DFT results

With PBE+U, we obtain for monoclinic Li3FeNi4O8 (C2/m) a lattice constant a of 10.21 Å, a lattice constant b of 5.857 Å, a lattice constant c of 5.872 Å and a β of the conventional cell of 124.8 °. Calculations on trigonal MoReS3Te (P3m1) (1.5 GPa) with PBE+D3(BJ) yield a lattice constant a of 3.263 Å, a lattice constant c of 12.02 Å, a density of 7.577 g/cm³, a mean distance to the nearest neighbour of 2.446 Å, a shortest distance from Mo to its first shell of neighbours of 2.401 Å and a longest distance from Mo to its first shell of neighbours of 2.704 Å. Calculations on rhombohedral YAl3O6 (R3) (under uniaxial strain of -3.6% in the [0001] direction) with DFT (LDA) yield a lattice constant a of 5.016 Å, a lattice constant c of 12.56 Å, a density of 4.839 g/cm³, a mean distance to the nearest neighbour of 1.882 Å, a shortest distance from Y to its first shell of neighbours of 2.123 Å and a longest distance from Y to its first shell of neighbours of 2.123 Å. Calculations on orthorhombic NiCu3 (Pmmm) with DFT (PBE) yield a lattice constant a of 2.550 Å, a lattice constant b of 3.577 Å, a lattice constant c of 5.108 Å, a density of 8.885 g/cm³, a mean distance to the nearest neighbour of 2.527 Å and a shortest distance from Cu to its first shell of neighbours of 2.514 Å. Calculations on orthorhombic SrPbSn2O6 (Amm2) with DFT (PBE) yield a lattice constant a of 4.194 Å, a lattice constant b of 8.212 Å, a lattice constant c of 8.131 Å, a density of 7.449 g/cm³, a mean distance to the nearest neighbour of 2.178 Å and a shortest distance from Sn to its first shell of neighbours of 2.059 Å. With DFT (LDA), we obtain for trigonal Zn3S2Te (P3m1) (+2% equibiaxial strain in (0001)) a lattice constant a of 3.997 Å, a lattice constant c of 9.503 Å, a density of 4.899 g/cm³, a mean distance to the nearest neighbour of 2.352 Å, a shortest distance from Te to its first shell of neighbours of 2.530 Å and a longest distance from Te to its first shell of neighbours of 2.594 Å. With DFT (PBEsol), we obtain for PtSi (F-43m) (at 12 GPa) a lattice constant a of 5.239 Å, a density of 10.31 g/cm³ and a mean distance to the nearest neighbour of 2.269 Å. Experimentally, PtSi (orthorhombic, Pnma) at ambient pressure has a density of 12.4 g/cm³ (298 K). With DFT (r2SCAN), we obtain for orthorhombic AuTe2I (Pmma) (under uniaxial strain of +0.5% in the [001] direction) a lattice constant a of 12.94 Å, a lattice constant b of 4.091 Å, a lattice constant c of 4.830 Å, a density of 7.521 g/cm³, a mean distance to the nearest neighbour of 2.890 Å and a shortest distance from Au to its first shell of neighbours of 2.713 Å. In experiments on AuTe2I (Pmma), a = 12.579, b = 4.056, c = 4.741 Å (diffraction, on the paper's own axes). Calculations on orthorhombic CdCoO2 (Pmc21) (opposite spins on successive (001) layers) with DFT (PBEsol) yield a lattice constant a of 3.313 Å, a density of 6.242 g/cm³ and a mean distance to the nearest neighbour of 1.989 Å. Calculations on trigonal K2Co2B2O7 (P-31c) with PBE+U yield a lattice constant a of 5.143 Å and a lattice constant c of 17.07 Å. With rVV10, we obtain for CrMo3O12 (Pm) (-0.5% uniaxial strain along [010]) a lattice constant a of 3.995 Å, a lattice constant b of 3.631 Å, a lattice constant c of 13.98 Å, a density of 4.355 g/cm³, a mean distance to the nearest neighbour of 1.746 Å and a shortest distance from O to its first shell of neighbours of 1.579 Å. With PBE+D3(BJ), we obtain for t-Te (1.5 GPa) a lattice constant a of 4.235 Å, a lattice constant c of 5.965 Å, a density of 6.860 g/cm³, a mean distance to the nearest neighbour of 2.918 Å, a shortest distance from Te to its first shell of neighbours of 2.918 Å and a longest distance from Te to its first shell of neighbours of 2.918 Å. In the lab, Te (A8, P3121) at ambient pressure shows a = 4.45 Å (293 K). In the lab, Te (trigonal, P3121) at ambient pressure shows a density of 6.2 g/cm³. With DFT (PBE), we obtain for rhombohedral LaYAl2O6 (R32) (under uniaxial strain of -1.6% in the [0001] direction) a lattice constant a of 5.378 Å, a lattice constant c of 12.80 Å, a density of 5.872 g/cm³, a mean distance to the nearest neighbour of 2.000 Å, a shortest distance from La to its first shell of neighbours of 2.416 Å and a longest distance from La to its first shell of neighbours of 2.416 Å. Calculations on rhombohedral Co3Pd (R-3m) (-1% equibiaxial strain in (0001)) with DFT (PBEsol) yield a lattice constant a of 2.531 Å, a lattice constant c of 24.79 Å, a density of 10.26 g/cm³, a mean distance to the nearest neighbour of 2.454 Å, a shortest distance from Pd to its first shell of neighbours of 2.531 Å and a longest distance from Pd to its first shell of neighbours of 2.634 Å. With DFT (PBE), we obtain for LiY4Cr3Sn4 (P63mc) a lattice constant a of 9.482 Å and a lattice constant c of 7.195 Å. Calculations on monoclinic Pr8Mn5C12 (C2/m) with DFT (PBE) yield a lattice constant a of 28.26 Å, a lattice constant b of 3.817 Å, a lattice constant c of 7.703 Å and a β of the conventional cell of 90.50 °.